[DFT-r2SCAN] TiSiO4 [Cc]: calculated density = 1.887 g/cm3, mean NN distance = 1.649 Å, lattice constant a = 9.673 Å, b lattice parameter = 5.583 Å, cell length c = 9.673 Å, lattice parameter β (conventional cell) = 109.5 deg
[DFT-PBEsol] trigonal LaLuO3 [P-3m1]: calculated density = 8.431 g/cm3, mean NN distance = 2.302 Å, lattice constant a = 3.744 Å, cell length c = 11.74 Å, mean distance between the lutetium site and the 4 closest atoms = 2.215 Å
[DFT-PBE] wurtzite GaSb [P63mc]: calculated density = 5.302 g/cm3, mean NN distance = 2.687 Å, lattice constant a = 4.380 Å, cell length c = 7.220 Å, mean distance between the antimony site and the 4 closest atoms = 2.691 Å [observed: GaSb (zincblende, F-43m): density 5610 kg/m³ (298 K)]
[DFT-PBE] SiSn [R3m]: calculated density = 4.364 g/cm3, mean NN distance = 2.625 Å, lattice constant a = 4.287 Å, cell length c = 52.65 Å, mean distance between the tin site and the 4 closest atoms = 2.628 Å
[r2SCAN+rVV10] monoclinic HfPdSe4 [P2/m]: calculated density = 7.171 g/cm3, mean NN distance = 2.570 Å, lattice constant a = 5.992 Å, b lattice parameter = 3.741 Å, cell length c = 6.208 Å, lattice parameter β (conventional cell) = 91.38 deg
[DFT-PBE] hexagonal BiCu2Sb [P-6m2]: calculated density = 9.092 g/cm3, mean NN distance = 2.659 Å, lattice constant a = 4.320 Å, cell length c = 5.173 Å, mean distance between the copper site and the 8 closest atoms = 2.754 Å
[DFT-PBEsol] cervantite (O2Sb): calculated density = 6.528 g/cm3, mean NN distance = 2.003 Å, lattice constant a = 5.479 Å, b lattice parameter = 4.842 Å, cell length c = 11.79 Å, minimum pair distance r_min around Sb sites = 1.968 Å [observed: density 6.641 g/cm³ (cervantite, X-ray density), a = 5.434, b = 4.809, c = 11.779 Å (diffraction, on the paper's own axes)]
[DFT-PBEsol] orthorhombic HMoZr [Amm2]: calculated density = 8.030 g/cm3, mean NN distance = 2.006 Å, lattice constant a = 4.451 Å, b lattice parameter = 3.446 Å, cell length c = 5.074 Å, mean radius of the first coordination shell around the zirconium site = 2.321 Å
[DFT-PBEsol] HfTaW2Si4 [Pmmm]: calculated density = 11.48 g/cm3, mean NN distance = 2.561 Å, lattice constant a = 3.443 Å, b lattice parameter = 4.605 Å, cell length c = 7.658 Å, mean distance between the tungsten site and the 12 closest atoms = 2.813 Å
[PBE+D3(BJ)] trigonal S7SeSn2Ti2 [P3m1]: calculated density = 4.237 g/cm3, mean NN distance = 2.512 Å, lattice constant a = 3.550 Å, cell length c = 22.86 Å, mean distance between the titanium site and the 6 closest atoms = 2.455 Å
[rev-vdW-DF2] orthorhombic B2InP3 [Fmm2]: calculated density = 3.389 g/cm3, mean NN distance = 1.962 Å, lattice constant a = 6.911 Å, b lattice parameter = 10.66 Å, cell length c = 6.100 Å, mean distance between the phosphorus site and the 2 closest atoms = 1.883 Å
[DFT-PBE] orthorhombic HfO4S4Zr3 [Cmmm]: calculated density = 5.149 g/cm3, mean NN distance = 2.255 Å, lattice constant a = 6.849 Å, b lattice parameter = 8.850 Å, cell length c = 6.857 Å, mean radius of the first coordination shell around the zirconium site = 2.145 Å